Formula & Space group & Theory & Result & expt. \\
\hline
ordered Hg$_{0.5}$Cd$_{0.5}$Te & I-42d & HSE06 & calculated minimum direct energy gap 0.75 eV & - \\
alpha-PbO & P4/nmm & r²SCAN+rVV10 & calculated minimum direct energy gap 2.66 eV & smallest direct gap 2.84 eV (300 K, optical absorption) \\
ThI3F & Cmc2_1, orthorhombic & r²SCAN+rVV10 & calculated minimum direct energy gap 2.07 eV & - \\
MnSnO4 & P2/c & PBE+U & calculated minimum direct energy gap 0.92 eV & - \\
hafnium molybdate (HfMo$_2$O$_8$) & P-3m1 & r²SCAN+rVV10 & calculated minimum direct energy gap 3.83 eV & - \\
LiNaC$_2$O$_4$ & P1 & HSE06 & calculated minimum direct energy gap 5.41 eV; mass density 2.08 g/cc; ΔE vs. competing phases 73 meV/atom & - \\
SnCdSeBr$_2$ & Pnma & HSE06 & calculated minimum direct energy gap 2.14 eV & - \\
sodium bismuth sulfide (NaBiS$_2$) & R-3m & HSE06+D3 & calculated minimum direct energy gap 2.21 eV; mass density 5.48 g/cc; ΔE vs. competing phases -85 meV/atom & NaBiS2 (alloy, Fm-3m): band gap 1.4 eV (nanostructure, optical absorption) \\
MnPbF$_6$ & R-3 & r²SCAN+U & calculated minimum direct energy gap 0.60 eV & - \\
ZnBe4S5 & I-4m2 & HSE06 & calculated minimum direct energy gap 4.02 eV; mass density 2.83 g/cc; ΔE vs. competing phases 25 meV/atom & - \\
Ga4(BO3)3F3 & P2 & HSE06 & calculated minimum direct energy gap 6.21 eV & - \\
Rb2SnGeF6 & Pm & HSE06 & calculated minimum direct energy gap 4.79 eV & - \\